We ran DFT-r2SCAN on MoRu2Ni [P4/mmm] and found that its electronic density of states near the Fermi level (within about 0.2 eV) is 0.616 states/eV per atom and its avg. Fermi velocity v_F is 4.896 10⁵ m/s.
When magnesium niobate (MgNb₂O₆) [P3̄1m, no. 162] (constrained to the MgV₂O₆ lattice) is calculated with evGW0@PBEsol, the calculated band gap E_g is 5.04 eV. As measured, unstrained MgNb2O6 (Pbcn) has an optical gap of 4.2 eV (single crystal, 15 K, optical absorption edge).
When intermetallic BaCuAg₂In [I4mm, no. 107] (-3% uniaxial strain parallel to [001]) is calculated with DFT-r2SCAN, the mean transverse strain ε_trans is 1.082 %.
We ran DFT-r2SCAN on YPd2Tl3 [P6/mmm] and found that its electronic density of states near the Fermi level (within about 0.2 eV) is 0.441 states/eV per atom.
When intermetallic MgLa₃Ce₃Sn [P4̄m2, no. 115] (+1% (110) biaxial strain) is calculated with DFT-PBEsol, the net magnetic moment μ is 0.32 μB/atom.
We ran WC on MnBaS₂O₈ [R3̄, no. 148] and found that its net magnetic moment μ is 0.42 μB/atom.
We ran DFT-r2SCAN on cesium lithium manganese iodide (Cs₂LiMnI₆) [P3̄m1, no. 164] and found that its net magnetic moment μ is 0.40 μB/atom.
We ran HSE06+D3 on Ag₄SeF₂ [I4/mmm, no. 139] (constrained to the Ag₄SF₂ lattice) and found that its calculated E_g^dir is 3.314 eV.
We ran SevenNet-l3i5 (machine-learned potential) on rock-salt indium(III) nitride [Fm3̄m, no. 225] (-0.8% (001) biaxial strain) (remark: without LO-TO splitting) and found that its top zone-centre optical mode is 294 cm⁻¹. Experimentally, InN (F-43m) has a highest zone-centre phonon of 457 cm⁻¹ (film, Raman scattering).
When hcp magnesium metal (+1% (0001) biaxial strain) is calculated with PET-OMat-S (machine-learned potential), the energy relative to the unstrained structure is 0.922 meV/atom and the mean biaxial stress (tension positive) is 0.637 GPa.
When anatase-type stannic oxide is calculated with DFT (LDA), the average electron effective mass is 0.22 m_0. As measured, SnO2 (P42/mnm) has an electron mass of 0.3 m_e (density-of-states).
We ran PET-OMat-S (machine-learned potential) on intermetallic MnFe₂Ni₅ [Cmmm, no. 65] and found that its wavenumber of the lowest-lying optical phonon at the Brillouin zone centre (negative if imaginary) is 133.2 cm⁻¹.
When CH₄P₂O [P4̄2₁m, no. 113] (at a pressure of 3 GPa) is calculated with HSE06+D3(BJ), the calculated E_g^dir is 2.737 eV and the orientationally averaged effective hole mass (harmonic average) is 0.982 m_0.
When magnesium manganese oxide (MgMn₂O₃) [C2/m, no. 12] is calculated with DFT-r2SCAN, the mass per unit volume is 4.835 g cm⁻³, the avg. NN distance r_NN is 2.146 angstrom, the unit cell dimension a is 5.349 angstrom, the lattice constant b is 9.263 angstrom, the c-axis lattice parameter is 5.357 angstrom and the conventional unit-cell parameter β is 109.5 deg.
We ran SevenNet-l3i5 (machine-learned potential) on Pu₂SOF₂ [P4̄m2, no. 115] (remark: without LO-TO splitting) and found that its top zone-centre optical mode is 360 cm⁻¹.
We ran DFT-PBEsol on intermetallic Fe₃Co₄Ni₅ [Pmm2, no. 25] and found that its unit cell dimension a is 3.486 angstrom, its lattice constant b is 3.486 angstrom, its c-axis lattice parameter is 10.44 angstrom, its mass per unit volume is 9.123 g cm⁻³ and its avg. NN distance r_NN is 2.451 angstrom.